MgPd4Au4 intermetallic in I4/mmm / GGA-PBEsol / volume per atom: 16 Å³ per atom
Al3Ni4 intermetallic in I4/mmm / GGA-PBEsol / volume per atom: 12 Å³ per atom
copper scandium telluride CuScTe2 in P-4m2 / rev-vdW-DF2 / volume per atom: 29 Å³ per atom
silicon disulfide in I-42d, at 6 GPa / CHGNet 0.3.0 (machine-learned potential) / volume per atom: 19 Å³ per atom [measured: SiS2 (I-42d) at ambient pressure: volume 21.34 Å³/atom (diffraction)]
K2MnFCl4 in P4/mmm / SevenNet-0 (machine-learned potential) / volume per atom: 26 Å³ per atom
Cr2MoVN4 in P-6m2, -0.75% biaxial strain in the (0001) plane / GGA-PBEsol / volume per atom: 8 Å³ per atom
C6H12N2O4 in P-1, at 1 GPa / rVV10 / volume per atom: 8 Å³ per atom [measured: C6H12N2O4 (P-1) at ambient pressure: volume 8.17 Å³/atom (120 K, diffraction)]
GeS in Imma, at 3 GPa / r2SCAN+D3(BJ) / volume per atom: 24 Å³ per atom [measured: GeS (Pnma) at ambient pressure: volume 20.54 Å³/atom (diffraction)]
Hg4ZnSeTe4 in I-4m2 / PET-OMAD-S (machine-learned potential) / volume per atom: 32 Å³ per atom
Cs2SnBr4I2 in I4/mmm / PET-MAD-S 1.6+D3(BJ) (machine-learned potential) / volume per atom: 38 Å³ per atom
cadmium lead telluride CdPbTe2 in P4/mmm / SG4 / volume per atom: 30 Å³ per atom
C6H10BrNO2 in P-1 / rVV10 / volume per atom: 9 Å³ per atom
barium gold nickel fluoride BaAuNiF6 in C2 / GGA-PBEsol / volume per atom: 17 Å³ per atom
IrSn2 in Fm-3m / MS1 / volume per atom: 21 Å³ per atom [measured: volume 21.22 Å³/atom (diffraction)]
C2N4O4S3 in C2/c / PET-OMAD-S+D3(BJ) (machine-learned potential) / volume per atom: 15 Å³ per atom [measured: volume 15.61 Å³/atom (293 K, diffraction)]
SbTeSe3 in P2_1/m, at 1.5 GPa / r²SCAN (remark: doubtful: the cell's symmetry or starting geometry may have kept it from a lower structure) / volume per atom: 29 Å³ per atom
CaCu3PdZn2 in Fmm2, -0.8% biaxial strain in the (001) plane / r²SCAN / volume per atom: 15 Å³ per atom
C5H3At2N in Fmm2 / BEEF-vdW / volume per atom: 20 Å³ per atom
tantalum niobium vanadium carbide TaNb4VC3 in Cm / SevenNet-0 (machine-learned potential) / volume per atom: 14 Å³ per atom
SrGa2 in P6/mmm, +1.5% uniaxial strain along [1-100] / LAK / volume per atom: 27 Å³ per atom
magnesium metagermanate ilmenite, -0.5% uniaxial strain along [1-100] / rigid-ion Morse (force field) / volume per atom: 10 Å³ per atom [measured: unstrained MgGeO3 (R-3): volume 9.67 Å³/atom (diffraction)]
lanthanum lutetium oxide in Pm-3m / SevenNet-0 (machine-learned potential) / volume per atom: 15 Å³ per atom
BaOsGeO6 in P-31c / MACE-MPA-0 (machine-learned potential) / volume per atom: 15 Å³ per atom
silver gold aluminum oxide AgAuAl2O4 in C2 / MACE-MPA-0+D3(BJ) (machine-learned potential) / volume per atom: 16 Å³ per atom